DFT results

a cubic calcium fluoride hydride(110) slab (#216) (d_slab = 9.7 Å) was studied in DFT-PBE, where its IP equals 4.82 eV.
monoclinic AlLu3O6 (#8) was studied in DFT-PBE, where its electron effective mass m* equals 0.40 m_0.
Within optB88-vdW, a sheet of rhombohedral CaSiTe3 (#160) (number of layers: 1) is found to have a density of states within about 0.2 eV of the Fermi energy of 0.708 states/eV per atom.
A sheet of MgZnCl4 (P2/m) (1 layer) was studied in PBEsol+D3(BJ), where its calculated energy gap equals 4.71 eV.
Within DFT-PBE, an alpha-titanium(11-20) slab (d_slab = 5.8 Å) (remark: doubtful) is found to have a density of states within about 0.2 eV of the Fermi energy of 1.191 states/eV per atom.
Within PET-OMat-S (machine-learned potential), Mo-site Cr in hexagonal MoRu (#187) (substituted fraction x = 1/18) is found to have a substitution energy E_sub of 0.15 eV.
Within DFT-PBEsol, tetragonal Al4MnNi3 (#123) is found to have a cell length a of 2.818 angstrom and a lattice parameter c of 12.03 angstrom.
A neutral missing Si atom (next to 4 Si and 4 Zr) in C49 zirconium disilicide (supercell size: 54 atoms) was studied in DFT (LDA), where its density of states within about 0.4 eV of the Fermi energy equals 0.233 states/eV per atom.
Within DFT-r2SCAN, the (010) surface of CsGeBr2Cl (Cm) (16.0 Å film) is found to have an E_vac − E_CBM of 3.16 eV.
A sheet of BiSbSe3 (R3m) (3 layers) was studied in PBE+D3 (remark: doubtful), where its IP equals 5.35 eV.
Within DFT-PBE, orthorhombic K4MnTe4Zn (#23) is found to have an electron effective mass m* of 1.45 m_0.
an orthorhombic ordered PtGe0.5Si0.5(100) slab (#31) (d_slab = 3.6 Å) was studied in DFT-PBEsol, where its mean nearest-neighbor separation equals 2.437 angstrom, its vertical distance between the film's topmost and bottommost nuclei equals 2.974 angstrom and its closest atom–atom distance equals 2.401 angstrom.
Within vdW-DF2, rhombohedral ordered VAl0.5Ga0.5O3 (#146) is found to have a largest on-site spin moment of 1.799 Bohr magnetons.
a monoclinic ordered GaAs0.6Sb0.4(010) slab (#8) (d_slab = 4.2 Å) was studied in PET-MAD-S 1.6 (machine-learned potential), where its specific surface energy equals 0.50 J m⁻².
When SiO2 (amorphous) is measured, the mean surface energy is 0.27 J/m² (surface enthalpy). an alpha-cristobalite silicon(IV) oxide(001) slab (d_slab = 7.1 Å) was studied in DFT (LDA) (remark: doubtful: it includes the strain energy of another functional's geometry), where its specific surface energy equals 2.16 J m⁻².
Within PW91, a sheet of SSeSn (remark: doubtful) is found to have an E_vac − E_CBM of 5.34 eV.
A neutral missing S atom (site 1 of 4) in orthorhombic ordered W0.25Mo0.75S2 (#25) (24-site supercell, all Δμ = 0 relative to the elemental phases) was studied in PET-OMat-S+D3(BJ) (machine-learned potential), where its defect formation energy equals 3.47 eV.
Experimentally, NaYS2 (R-3m) has a volume of 22.49 Å³/atom (302 K, diffraction). Within DFT-r2SCAN, NaYS2 (R-3m) is found to have a V/N of 22.6 Å3/atom.
Within DFT-PBEsol, a trigonal CGe2Si(11-20) slab (#156) (d_slab = 3.5 Å) is found to have a mean nearest-neighbor separation of 2.019 angstrom, a vertical distance between the film's topmost and bottommost nuclei of 2.884 angstrom and a closest atom–atom distance of 1.762 angstrom.
Within r2SCAN+D3(BJ), monoclinic ordered MoS1.75Se0.25 (#8) is found to have an E_form of -1.02 eV per atom.
Within MACE-MPA-0 (machine-learned potential), a neutral Al-on-Zn antisite in zinc aluminate spinel (28-site supercell, all Δμ = 0 relative to the elemental phases) is found to have a defect formation energy of -2.32 eV.
a hcp cobalt metal(0001) slab (d_slab = 11.9 Å) was studied in DFT-PBEsol, where its magnetic moment per atom equals 1.67 μ_B/atom.
Within DFT-r2SCAN, Re-site Mo in trigonal ReSiTi (#157) (substituted fraction x = 1/9) is found to have a density of states within about 0.4 eV of the Fermi energy of 0.318 states/eV per atom.
Within PET-OMAD-S (machine-learned potential), tetragonal GeLiNaS4Sr (#82) is found to have a V/N of 21.7 Å3/atom.